We ran HSE06 on InO (indium monoxide) [#61] and found that its net moment is 0.00 μB per atom. When Ba3Ga3N5 (C2/c) is measured, the volume is 17.38 Å³/atom (293 K, diffraction). We ran RPBE on Ba3Ga3N5 [C2/c] (compare: mixture) and found that its volume in RPBE is 18.38 Å³ per atom and its formation energy in RPBE is -0.357 eV per atom. We ran r2SCAN, against HSE06's band edges on an As atom occupying a Se lattice site (As_Se) in Ag2CdSiSe2S2 [#5] and found that its defect's donor level, below the conduction-band bottom is 1.71 eV, its defect's acceptor level, above the valence-band top is 1.00 eV and its defect's deepest level, from the nearer band edge is 0.72 eV. We ran r2SCAN on SrMn4O8 [#12] and found that its density is 4.05 g/cm³, its energy above competing phases is 38 meV/atom and its cohesive energy is 5.13 eV/atom. When Ag2InGaTe4 [#82] is calculated with r2SCAN+rVV10, the net moment is 0.00 μB per atom. We ran a hydrogen-like model (on r2SCAN+rVV10's band mass) on Na on Mg's site in NiAs-type MgTe [P63/mmc] (remark: a hydrogen-like estimate) and found that its defect's acceptor level, above the valence-band top is 0.02 eV and its defect's deepest level, from the nearer band edge is 0.02 eV. We ran PBEsol on the (0001) surface of Sc2InN [P63/mmc] and found that its surface energy is 1.56 J/m². When Ag8In7WTe8Se8 [#5] is calculated with r2SCAN+rVV10, the largest atomic moment is 0.57 μB, the magnetisation is 0.00 T, the size of the spin polarisation at Fermi level is 0.00 % and the lead of parallel spins over the best other order is -5 meV per magnetic atom.